Crystal  Space group  System  measured  Functional  Remark  Result
BiSbSe2Te  R3m  freestanding sheet, 1 ML  -  r²SCAN+D4  -  ionization potential 5.79 eV
YNiGe2(100) surface  Cmcm  film 4.0 angstroms in thickness  -  HSE06 hybrid DFT  -  density of states within about 0.2 eV of the Fermi level 0.481 states/eV per atom
SrAgBiSe3(010) surface  P2_1/m  film 8.4 angstroms in thickness  -  HISS+SOC  -  computed smallest direct gap 1.850 eV
SrMgSn(001) surface  Pnma  film 17.5 angstroms in thickness  -  PBEsol+D3(BJ)  -  electron affinity 1.62 eV
Ba4ZnO  Cmcm  (100) surface, 10.2 Å film  -  DFT (PBEsol)  -  work function 2.28 eV
HfZrNi2Au  Cmmm  -  -  SCAN+rVV10  doubtful: it includes the strain energy of another functional's geometry  energy of formation -0.69 eV per atom
Mg14MnBi  P-6m2  calcium on the magnesium site (next to 2 Bi and 10 Mg), 1/42 substitution  -  DFT (PBEsol)  -  density of states within about 0.4 eV of the Fermi level 0.495 states/eV per atom; spin polarisation near the Fermi level -18.48 %; net spin moment of the cell 10.35 μB; largest spin moment on one atom 3.803 μB
Na2UO3(010) surface  C2/m  film 5.1 angstroms in thickness  -  DFT (PBEsol)  -  net moment 0.30 μB per atom
TiMnAl2(110) surface  P4/mmm  film 3.9 angstroms in thickness  -  r2SCAN meta-GGA  -  mean distance to the nearest neighbour 2.682 Å; distance between the film's outermost nuclei 2.212 Å; shortest distance between two atoms 2.670 Å
Ta3B2  -  film with its surfaces parallel to the (101) planes, thickness t ≈ 9 Å  -  DFT (PBEsol)  -  lattice constant a 6.156 Å; lattice constant b 6.969 Å; mean distance to the nearest neighbour 2.177 Å; height between the outermost atoms 7.864 Å
NaCu3ZrTeSeS2  Cm  -  -  HSE06 hybrid DFT  doubtful: the cell and its end members may not have kept one structure  energy of mixing from NaCu3ZrSe2S2 and NaCu3ZrTe2S2 in the Cmm2 structure -4.087 meV/atom
Y3NbRu4(110) surface  P4/mmm  film 6.9 angstroms in thickness  -  HISS  -  work function 3.91 eV
Ce2SO3  Pn-3m  -  -  r2SCAN meta-GGA  doubtful  mean electron mass 3.29 electron masses
LaRu2Sb2  -  film with its surfaces parallel to the (101) planes, slab thickness of about 8 Å, surface indexed in the ordered cell  -  MS0  -  work function 4.47 eV
CdHg3Se2S2  Cmm2  -  -  PBEsol+D3(BJ)  doubtful: it includes the strain energy of another functional's geometry  energy of formation -0.31 eV per atom
B20 ruthenium monosilicide  -  molybdenum on the silicon site, 1/16 substitution  -  vdW-DF-C09  -  computed gap between filled and empty levels 0.000 eV
InGa2AlSb4  P-4m2  -  -  HSE06 hybrid DFT  -  computed widest gap near the Fermi level 0.775 eV; computed gap between filled and empty levels 0.775 eV
Y2Pt3ZnGa4  C222  gold on the platinum site (4-fold site), 1/9 substitution  -  r²SCAN+rVV10  -  substitution energy 0.78 eV
Li7NbO6  R3  neutral vacancy on the lithium sublattice (site 3 of 3), supercell size: 28 atoms, reference: pure elements  -  PET-OMat-S+D3(BJ) (machine-learned potential)  -  defect formation energy 4.30 eV
SrLaIr  P3m1  gadolinium on the lanthanum site, 1/9 substitution  -  mBEEF  doubtful: it includes the strain energy of another functional's geometry  substitution energy 0.41 eV
PdRuF6  R-3  chromium on the ruthenium site, 1/4 substitution  -  r2SCAN meta-GGA  -  lattice constant a 5.023 Å; lattice constant c 14.14 Å; mean distance from the doped site to its 6 nearest neighbours 1.881 Å; change in volume per atom -0.625 %
Pd8AuSn2  P-1  -  -  HSE12  -  density of states within about 0.4 eV of the Fermi level 0.280 states/eV per atom
GeSi2  P6_3/mmc  phosphorus on the silicon site (next to 4 Si), 1/24 substitution  -  TASK  doubtful  net spin moment of the cell 0.125 μB; largest spin moment on one atom 0.009 μB
PbSb2O6-type manganese antimonate  -  -  MnSb2O6 (P321): ordered moment 4.12 μB (for Mn, 6 K, neutron powder diffraction)  WC  -  largest spin moment on one atom 4.607 μB
HfZr3W4Ag4  I4mm  -  -  DFT (PBEsol)  -  energy of formation -0.04 eV per atom
HfZrSn(100) surface  P4/nmm  film 10.2 angstroms in thickness  -  r2SCAN meta-GGA  -  work function 3.95 eV
HfNbAg(100) surface  P4/nmm  film 8.5 angstroms in thickness  -  HSE06 hybrid DFT  -  work function 3.62 eV
PdCu  R-3m  neutral carbon interstitial, Pd-rich environment, 32 atoms per supercell  -  r2SCAN meta-GGA  doubtful  defect formation energy 1.69 eV
In6NP4As  P3m1  neutral vacancy on the phosphorus sublattice (site 1 of 4), 36-atom simulation cell  -  r2SCAN meta-GGA  -  mean outward shift of the defect site's first shell of neighbours -0.168 Å; largest shift of a host atom 0.276 Å
CaScZn4  F-43m  aluminum on the zinc site, 1/16 substitution  -  DFT-LDA  doubtful: it includes the strain energy of another functional's geometry  substitution energy -0.23 eV
V4AuCuC2(11-20) surface  P-6m2  film 7.2 angstroms in thickness  -  GAM  doubtful: it includes the strain energy of another functional's geometry  surface energy 2.50 J/m²
AuAg4(10-11) surface  R-3m  film 7.4 angstroms in thickness  -  HSE06 hybrid DFT  -  work function 4.24 eV